Mn6IrCo (space group P4/mmm) by MACE-MPA-0 (machine-learned potential) => mean atomic volume 11.7 Å³/atom
C4HN5 (space group P21/c), +1.6% biaxial strain in the (010) plane by r2SCAN+D3(BJ) => mean atomic volume 12.4 Å³/atom; vs experiment: unstrained C4HN5 (P21/c): volume = 12.72 Å³/atom (200 K, diffraction)
Cu2 Se1 (space group Pn3̄m) by Hartree-Fock => mean atomic volume 27.8 Å³/atom; vs experiment: Cu2 Se1 (F-43m): volume = 16.60 Å³/atom (diffraction)
CCl3F3Ge (space group C2/m), +2% uniaxial strain along [100] by rVV10 => mean atomic volume 21.4 Å³/atom
Al1 Au3 Ge4 Sr2 (space group P4̄m2), +1.6% strain applied along the [001] axis by DFT (r2SCAN) => mean atomic volume 21.2 Å³/atom
Al1 Ga3 S2 Se1 Te1 (space group P1) by rev-vdW-DF2 (remark: doubtful: it relaxed to a cell whose proportions differ from the given one's by over 8%) => mean atomic volume 24.8 Å³/atom
C1 Te2 (space group R3̄c) by r2SCAN+D3(BJ) => mean atomic volume 34.6 Å³/atom
Ca2LiAuIn4 (space group Amm2) by DFT (PBEsol) => mean atomic volume 23.2 Å³/atom
Lu6 Se5 (space group C2/m), under biaxial strain of -0.8% in the (001) plane by DFT (r2SCAN) => mean atomic volume 23.1 Å³/atom
As3 In7 N1 P3 (space group R3m) by DFT (r2SCAN) => mean atomic volume 25.3 Å³/atom
Bi6 S2 Se4 Te3 (space group P1̄) by PET-MAD-S 1.6+D3(BJ) (machine-learned potential) => mean atomic volume 30.1 Å³/atom
As4 Sc5 Te1 (space group Immm) by DFT (PBEsol) => mean atomic volume 20.8 Å³/atom
Fe4CoAl2 (space group R-3m), at 4 GPa by DFT (PBEsol) => mean atomic volume 11.0 Å³/atom
Ti2 W7 (space group P3̄m1) by EAM (force field) => mean atomic volume 16.3 Å³/atom
PtAg3Cu4 (space group Pmm2), +0.75% biaxial strain in the (010) plane by DFT (r2SCAN) => mean atomic volume 14.3 Å³/atom
Cu1 O1 S1 Sn1 (space group P4/nmm) by rev-vdW-DF2 => mean atomic volume 19.9 Å³/atom